Computed values

## Ti$_2$Au$_3$ (C2/m)
r²SCAN results
lattice constant a: 9.110 Å
lattice constant b: 4.028 Å
lattice constant c: 6.476 Å
density: 13.49 g/cm³
mean distance to the nearest neighbour: 2.829 Å
β of the conventional cell: 134.6 °

## Ba2AlTaO6 (Fm-3m), at 10 GPa
r²SCAN results
lattice constant a: 7.843 Å
density: 7.964 g/cm³
mean distance to the nearest neighbour: 2.105 Å
shortest distance from Al to its first shell of neighbours: 1.931 Å
longest distance from Al to its first shell of neighbours: 1.931 Å
change in volume: -4.868 %

## orthorhombic Bi$_2$SiO$_5$ (Cmc2$_1$), uniaxially strained by -2% along [100]
r²SCAN results
lattice constant a: 14.93 Å
lattice constant b: 5.536 Å
lattice constant c: 5.350 Å
density: 7.901 g/cm³
mean distance to the nearest neighbour: 1.892 Å
shortest distance from Si to its first shell of neighbours: 1.606 Å
experimental value: Bi2SiO5 (Cmc21): a = 15.19, c = 5.314 Å (on the paper's own axes)

## Gd$_3$ScO (Pm-3m), under 4.5 GPa
PBEsol results
remark: not the ground state
lattice constant a: 4.734 Å
density: 8.340 g/cm³
mean distance to the nearest neighbour: 2.563 Å
shortest distance from O to its first shell of neighbours: 2.367 Å
longest distance from O to its first shell of neighbours: 2.367 Å
change in volume: -5.686 %

## PbSnO$_3$ (R-3), under 9 GPa
r²SCAN results
lattice constant a: 5.417 Å
lattice constant c: 17.22 Å
density: 8.512 g/cm³
mean distance to the nearest neighbour: 2.087 Å
shortest distance from Sn to its first shell of neighbours: 2.037 Å
longest distance from Sn to its first shell of neighbours: 2.065 Å
experimental value: PbSnO3 (phase not stated) at ambient pressure: density 8.1 g/cm³

## NiSn (P6$_3$/mmc)
r²SCAN results
lattice constant a: 3.946 Å
lattice constant c: 5.043 Å
density: 8.663 g/cm³
mean distance to the nearest neighbour: 2.563 Å
shortest distance from Sn to its first shell of neighbours: 2.604 Å
longest distance from Sn to its first shell of neighbours: 2.604 Å
experimental value: a = 4.048, c = 5.123 Å (NiAs type, 298 K)

## BaSr$_2$Zn$_3$O$_6$ (C2), under 6 GPa
r²SCAN results
lattice constant a: 9.881 Å
lattice constant b: 5.644 Å
lattice constant c: 6.378 Å
density: 5.651 g/cm³
mean distance to the nearest neighbour: 2.031 Å
shortest distance from Zn to its first shell of neighbours: 1.879 Å

## Cs$_2$GeF$_2$Cl$_4$ (I4/mmm), +3% equibiaxial strain in (001)
r²SCAN results
lattice constant a: 7.267 Å
lattice constant c: 10.05 Å
density: 3.244 g/cm³
mean distance to the nearest neighbour: 2.428 Å
shortest distance from Ge to its first shell of neighbours: 1.792 Å
longest distance from Ge to its first shell of neighbours: 1.792 Å

## LiGaI$_4$ (I-4)
r²SCAN results
lattice constant a: 6.579 Å
lattice constant c: 11.43 Å
density: 3.922 g/cm³
mean distance to the nearest neighbour: 2.608 Å
mean distance from Ga to its 4 nearest neighbours: 2.572 Å

## BaPt$_2$As$_2$ (I4/mmm)
r²SCAN results
lattice constant a: 4.716 Å
lattice constant c: 9.833 Å
density: 10.29 g/cm³
mean distance to the nearest neighbour: 2.713 Å

## Cs$_3$AuBr$_2$ (Immm)
HSE06 results
lattice constant a: 5.216 Å
lattice constant b: 7.379 Å
lattice constant c: 15.70 Å
density: 4.153 g/cm³
mean distance to the nearest neighbour: 3.674 Å
mean distance from Br to its 6 nearest neighbours: 3.682 Å

## NaBrF$_2$ (P6$_3$/mmc)
r²SCAN results
lattice constant a: 3.765 Å
lattice constant c: 11.78 Å
density: 3.235 g/cm³
mean distance to the nearest neighbour: 2.088 Å
shortest distance from Br to its first shell of neighbours: 1.992 Å
longest distance from Br to its first shell of neighbours: 1.992 Å

## Eu$_4$SSe$_2$Te (Cmmm)
PBEsol results
lattice constant a: 8.526 Å
lattice constant b: 12.03 Å
lattice constant c: 4.243 Å
density: 7.063 g/cm³
mean distance to the nearest neighbour: 2.952 Å

## HfTiSe$_4$ (P2/m), +2% equibiaxial strain in (100)
r2SCAN+D3(BJ) results
lattice constant a: 6.049 Å
lattice constant b: 3.726 Å
lattice constant c: 6.453 Å
density: 6.190 g/cm³
mean distance to the nearest neighbour: 2.601 Å
shortest distance from Ti to its first shell of neighbours: 2.588 Å

## Ti$_2$HgCl$_4$ (C2/m), under 0.5 GPa
r2SCAN+D3(BJ) results
lattice constant a: 17.80 Å
lattice constant b: 3.202 Å
lattice constant c: 5.811 Å
density: 4.397 g/cm³
mean distance to the nearest neighbour: 2.553 Å
shortest distance from Ti to its first shell of neighbours: 2.430 Å

## Zr$_2$Sn$_2$PtS$_{10}$ (P-3m1), under 1 GPa
r2SCAN+D3(BJ) results
lattice constant a: 3.624 Å
lattice constant c: 28.09 Å
density: 4.863 g/cm³
mean distance to the nearest neighbour: 2.523 Å
shortest distance from Sn to its first shell of neighbours: 2.556 Å
longest distance from Sn to its first shell of neighbours: 2.557 Å